With HSE06, we obtain for NaLaSb2 [P-62m] a calculated bandgap energy of 0.31 eV.

Calculations on Na2H2S3O10F2 [P2/c] with DD-r²SCANH yield a calculated bandgap energy of 11.11 eV.

With HSE06, we obtain for K2MgSn [P63/mmc] a calculated bandgap energy of 0.20 eV.

Calculations on KLaO2 [R-3m] with r²SCAN+rVV10 yield a calculated bandgap energy of 4.17 eV.

Calculations on Au3Tl2Te2 [Pmmn] with r²SCAN+rVV10 yield a calculated bandgap energy of 0.00 eV.

With HSE06, we obtain for NaRbSe [P6_3/mmc] a calculated bandgap energy of 2.78 eV.

Calculations on UOI [P4/nmm] with HSE06 yield a calculated bandgap energy of 2.09 eV.

With GGA-PBE, we obtain for Al4TiC4 [P-3m1] a calculated bandgap energy of 0.00 eV.

Calculations on In2BaSiS6 [Cc] with HSE06 yield a calculated bandgap energy of 3.36 eV.

With HSE06, we obtain for rubidium hexafluoroplumbate(IV) (Rb2PbF6) [P-3m1] a calculated bandgap energy of 5.66 eV.

Calculations on NiMnO2(OH)2 [P21/c] with r²SCAN+rVV10 yield a calculated bandgap energy of 0.38 eV.

With GGA-PBE, we obtain for RuInSr2O6 [P2_1/c] a calculated bandgap energy of 0.65 eV.

Calculations on Ru2CaSiAs [P4/nmm] with r²SCAN+rVV10 yield a calculated bandgap energy of 0.00 eV.

When FeSi4P4 (P1) is measured, the band gap is 1.18 eV (powder, diffuse reflectance). With HSE06, we obtain for FeSi4P4 [P1] a calculated bandgap energy of 1.87 eV.

With GGA-PBE, we obtain for CeCo5As3 [Cmcm] a calculated bandgap energy of 0.00 eV.

With r²SCAN+rVV10, we obtain for AgSbI4 [P2/m] a calculated bandgap energy of 0.89 eV.

Calculations on SnLiN [P3m1] (start: r²SCAN) with GW (G₀W₀@r²SCAN) yield a calculated bandgap energy of 1.52 eV.

Calculations on AuCa [Pm-3m] (without spin polarization) with r²SCAN yield a calculated bandgap energy of 0.00 eV.

With r²SCANh, we obtain for GaNiF6 [P-1] a calculated bandgap energy of 2.04 eV.

Calculations on Ir6Mg2B [Fm-3m] with GGA-PBE yield a calculated bandgap energy of 0.00 eV.

With r²SCAN, we obtain for Al2MnTe4 [I-42m] a calculated bandgap energy of 1.38 eV.

Calculations on Rb3SbAs6 [R3] with HSE06 yield a calculated bandgap energy of 1.96 eV.

Calculations on CrGd3S6 [C2/m] with GGA-PBE yield a calculated bandgap energy of 0.79 eV.

With r²SCAN, we obtain for Ru2BaGe2 [I4/mmm] a calculated bandgap energy of 0.00 eV.

Calculations on Co4LuB4 [P4_2/nmc] (without spin polarization) with r²SCAN yield a calculated bandgap energy of 0.00 eV.

With r²SCAN, we obtain for Rh2SrB2 [I4/mmm] a calculated bandgap energy of 0.00 eV.

Calculations on Fe(OH)F [P-3m1] with HSE06 yield a calculated bandgap energy of 0.00 eV.

Calculations on Li2CdAl2Te5 [P3m1] with HSEsol yield a calculated bandgap energy of 1.12 eV.

Calculations on magnesium tellurite (MgTeO3) [P6_322] with HSE06 yield a calculated bandgap energy of 4.47 eV.

With HSE06, we obtain for CoAlO2(OH)2 [Pmn21] a calculated bandgap energy of 3.63 eV.

With r²SCAN, we obtain for EuLi2SiO4 [I-42m] a calculated bandgap energy of 1.11 eV.

With r²SCAN, we obtain for ScNaSiO4 [R-3] a calculated bandgap energy of 3.51 eV.